Crystal	Symmetry	System	Method	Remark	Volume [Å³ per atom]	expt.
ScGa₅B₂N₈	P3m1	-	r²SCAN	-	10.5	-
Cu4Cd2HfSnS8	Amm2	+0.8% uniaxial strain along [100]	HSE06	-	21.5	-
SrPb2N2	P-3m1	-	PBEsol	-	20.1	-
antimony selenoiodide	Pnma	+0.75% biaxial strain in the (001) plane	LDA	-	29.7	unstrained SbSeI (Pnma): volume = 31.15 Å³/atom (diffraction)
Cr₂TiNbN₄	P2/m	spins parallel	r²SCAN	-	9.6	-
Hf4SnS4Se6	P3m1	+3% uniaxial strain along [1-100]	rev-vdW-DF2	-	24.5	-
Bi₆O₈Se	R3̄	-	PBEsol	-	18.2	-
C₂H₉N₁₁O₈	C2/c	at 1 GPa	HSE06+D3(BJ)	-	8.9	C2H9N11O8 (C2/c) at ambient pressure: volume = 9.28 Å³/atom (150 K, diffraction)
NbCo₂	P6₃/mmc	-1.5% uniaxial strain along [0001]	HSE06	doubtful	13.5	unstrained NbCo2 (Fd-3m): volume = 12.95 Å³/atom (diffraction)
C7H5F2NO	P21	at 6 GPa	LDA	-	7.6	C7H5F2NO (P21) at ambient pressure: volume = 10.34 Å³/atom (123 K, diffraction)
C4H16Cl6N2Pt	Immm	at 8 GPa	HSE06+D3	-	9.7	-
Ba3GeO	Pm-3m	-	LAK	-	32.1	-